Simulation summary

1. Ba₂Cu₂BiAs (space group #187), P = 0.5 GPa: MGGAC density of states within about 0.4 eV of the Fermi energy 0.174 states/eV per atom
2. Y₈C₂BiPb₃ (space group #38), ε_biax = -0.8% in the (001) plane: r2SCAN distance from bismuth to the furthest atom in its first coordination sphere 3.392 Å, out-of-plane strain ε_⊥ for the (001) orientation 0.321 %
3. NbRuCoGa (space group #216), using the NbRuCoAl cell parameters: AM05+SOC density of states within about 0.2 eV of the Fermi energy 0.627 states/eV per atom, highest spin moment of any atom 0.822 μB, magnitude of the largest atomic orbital magnetic moment 0.026 μB
4. C₉H₅N (space group #2): r²SCAN+D3(BJ) V/N 10.8 A^3/atom; vs measured: volume 11.57 Å³/atom (173 K, diffraction)
5. Ca₄TiN₄ (space group #2), uniaxially strained by -3% along [001], zero transverse strain: HSE06 calculated minimum direct band gap 2.730 eV
6. FePd₄ (space group #87), ↑↑↓ spin order: AM05 calculated band gap E_g 0.00 eV
7. RhCu₂Al₄ (space group #65), ε_biax = -2% in the (001) plane: PBEsol V/N 13.9 A^3/atom
8. ordered Hf₀.₅Zr₀.₅Se₅ (space group #38), ε_biax = -2.4% in the (001) plane: PET-OMat-S+D3(BJ) (machine-learned potential) V/N 24.2 A^3/atom
9. GeI₃ (space group #148), P = 2 GPa: rev-vdW-DF2 calculated band gap E_g 1.27 eV
10. Au3Mg4 (space group I4/mmm): MS-B86bl (remark: doubtful: it includes the strain energy of another functional's geometry) enthalpy of formation -0.49 eV per atom
11. In₄AlP₄Sb (space group #44): MGGAC (remark: doubtful) harmonic mean of the directional hole effective masses 0.293 m_e
12. MnAsS₄ (space group #12), 120° magnetic spiral: rev-vdW-DF2 highest spin moment of any atom 2.310 μB, energy difference ΔE with respect to the FM-initialised solution 42.93 meV per Mn atom
13. Ta₄IrMg₃ (space group #47): HSE06 calculated band gap E_g 0.00 eV
14. Y₃ScO₆ (space group #148): r2SCAN calculated minimum direct band gap 5.174 eV
15. LiAgAlGaS4 (space group I-4): LDA V/N 19.5 A^3/atom
16. Ta₃BC₃ (space group #44): PET-OMat-S (machine-learned potential) shear modulus (VRH average) 111.5 GPa, Hill Young's modulus E_H 296.6 GPa, polycrystalline Poisson's ratio ν (Hill average) 0.330, longitudinal wave speed c_L in a polycrystal 5.786 km/s, transverse sound velocity v_t of the polycrystalline aggregate 2.916 km/s, Debye temperature derived from elastic moduli 442.2 K
17. CdHg₂SSe₂ (space group #44): MACE-MPA-0 (machine-learned potential) shear modulus (VRH average) 13.05 GPa, Hill Young's modulus E_H 35.44 GPa, polycrystalline Poisson's ratio ν (Hill average) 0.358, longitudinal wave speed c_L in a polycrystal 2.984 km/s, transverse sound velocity v_t of the polycrystalline aggregate 1.405 km/s, Debye temperature derived from elastic moduli 152.4 K
18. Ti₂Ag₃ (space group #129): r2SCAN net magnetic moment μ 0.15 μB/atom
19. MnCo₇ (space group #187): MACE-MPA-0 (machine-learned potential) (remark: without LO-TO splitting) highest Γ-point phonon frequency 231 cm⁻¹
20. Nb₃Mo₂Al (space group #123): MACE-MPA-0 (machine-learned potential) enthalpy of formation -0.14 eV per atom
21. Mn₂GeI₆ (space group #12): r²SCAN+rVV10 average distance from the I site to its 3 nearest neighbors 2.932 Å
22. Cd₂SnS₂Te (space group #139): r2SCAN D_calc 6.007 g cm⁻³, ⟨d_NN⟩ 2.674 Å, cell parameter a 4.210 Å, c lattice constant 16.70 Å, average distance from the Cd site to its 6 nearest neighbors 2.904 Å
23. PtP (space group R-3m): r²SCAN-L (remark: doubtful: it includes the strain energy of another functional's geometry) enthalpy of formation -0.19 eV per atom
24. Sr₂LiO₂I (space group #166): PBEsol Debye temperature derived from elastic moduli 251.5 K
25. Zr₃Co₃Zn₂Hg (space group #38), ε_biax = -1.5% in the (001) plane: PBEsol distance from zirconium to the furthest atom in its first coordination sphere 3.102 Å, out-of-plane strain ε_⊥ for the (001) orientation 2.000 %
26. Ca₃ZnTaNbO₉ (space group #156): PBEsol electron band mass 2.10 m_e
27. Y₂Ni₂In (space group #71): PBEsol enthalpy of formation -0.51 eV per atom
28. LuScNi2Ga4 (space group Amm2): HSE06 calculated band gap E_g 0.00 eV
29. InSbTe₂ (space group #123): PBEsol V/N 29.9 A^3/atom
30. ZrRuCoMg (space group #216), using the ZrRuCoAl cell parameters: HISS spin polarization near the Fermi level -72.36 %, highest spin moment of any atom 1.606 μB
31. V5WFe4 (space group P4/mmm): rVV10 enthalpy of formation -0.10 eV per atom
32. lakargiite (CaZrO₃), P = 8 GPa: DD-r²SCANH calculated band gap E_g 6.59 eV